Computed values

triclinic In3AsSe6 (P-1, no. 2); r2SCAN+rVV10; bulk modulus B 26 GPa
Y2InGe2 (P4/mbm); r2SCAN; bulk modulus B 74 GPa
hexagonal Al3Zr2Hf2 (P6/mmm, no. 191); r2SCAN; bulk modulus B 119 GPa
trigonal SnLiRbF6 (P-31c, no. 163); r2SCAN+rVV10; bulk modulus B 31 GPa
trigonal V2Tl2Rb2O7 (P-3m1, no. 164); r2SCAN+U; bulk modulus B 33 GPa
tetragonal Al2Zr3 (P42/mnm, no. 136); r2SCAN; bulk modulus B 111 GPa
tetragonal SnVZr (I4/mmm, no. 139); r2SCAN; bulk modulus B 109 GPa
AuZnAl (F-43m); r2SCAN; bulk modulus B 106 GPa
monoclinic rubidium hydrogen sulfide (RbSH) (P21/m, no. 11); r2SCAN+rVV10; bulk modulus B 15 GPa
D022 titanium trialuminide (I4/mmm, no. 139); r2SCAN; bulk modulus B 116 GPa; vs lab value: bulk modulus 97 GPa (ultrasonic pulse echo)
L10 PtZn (P4/mmm); r2SCAN; bulk modulus B 198 GPa
2H-cuprous aluminate; PBEsol; bulk modulus B 182 GPa; vs lab value: CuAlO2 (R-3m): bulk modulus 200 GPa (high-pressure X-ray diffraction)
cubic Cu3Gd3Sb4 (I-43d, no. 220); r2SCAN; bulk modulus B 80 GPa
tetragonal W2Si (I4/mcm, no. 140); r2SCAN; bulk modulus B 299 GPa
hexagonal Ga2CaP2 (P63/mmc, no. 194); r2SCAN+rVV10; bulk modulus B 74 GPa
trigonal AuMn2Ti3 (P-3m1, no. 164); r2SCAN; bulk modulus B 100 GPa
monoclinic CuCaSi2 (P21/m, no. 11); r2SCAN; bulk modulus B 85 GPa
trigonal manganese antimonate (MnSb2O6) (P-31m, no. 162); r2SCAN+U; bulk modulus B 130 GPa
rhombohedral Sn15HfTe16 (R-3m, no. 166); r2SCAN+rVV10; bulk modulus B 46 GPa
rhombohedral Ag3K3As2 (R-3m, no. 166); r2SCAN+rVV10; bulk modulus B 29 GPa
tetragonal PtCo4 (I4/m, no. 87); r2SCAN; bulk modulus B 206 GPa
monoclinic PtC8S4F12 (P21/c, no. 14); r2SCAN+rVV10; bulk modulus B 13 GPa
trigonal Mg2O3H2 (P-3m1, no. 164); r2SCAN+rVV10; bulk modulus B 72 GPa
orthorhombic strontium metaniobate (SrNb2O6) (Pbam, no. 55); r2SCAN; bulk modulus B 127 GPa